Calculated properties

According to GW (G0W0@PBE), GaBAsP in R3m has a theoretical direct gap E$_g$,dir of 1.985 eV.
According to B3LYP, CrSBr in Pmmn (+1.6% uniaxial strain along [001]) has a theoretical VBM–CBM gap of 2.12 eV. When unstrained CrSBr (Pmmn) is measured, the optical gap is 1.37 eV (20 K, exciton resonance from polarised reflectance).
At the AM05 level, ordered IrNiSi$_{0.5}$Ge$_{1.5}$ in Pm, #6 (at 4 GPa) shows a theoretical VBM–CBM gap of 0.00 eV.
At the DFT (LDA) level, ordered Ga$_{0.75}$Al$_{0.25}$Sb in Amm2, #38 (-1% uniaxial strain along [010]) shows a lattice parameter a of 4.304 angstrom, a b of 8.511 angstrom, a lattice parameter c of 12.19 angstrom, a mass per unit volume of 5.380 g/cm³, a mean distance to the closest neighbouring atom of 2.620 angstrom and a min. Ga–1NN distance of 2.614 angstrom.
At the DFT-r2SCAN level, a nanosheet of WSe$_2$ (+1% biaxial strain in its plane) shows an electron band mass of 0.31 m₀.
At the GW (G0W0@PBE) level, Al$_3$P$_2$As in P3m1, #156 shows a theoretical direct gap E$_g$,dir of 3.128 eV.
According to AM05, AgSbO$_2$ in C2/m, #12 has an E$_{form}$ of -0.71 eV/atom.
According to r2SCAN+D3(BJ), Mg$_2$AsCl in P3m1, #156 has a cell volume per atom of 22.5 Å³ per atom.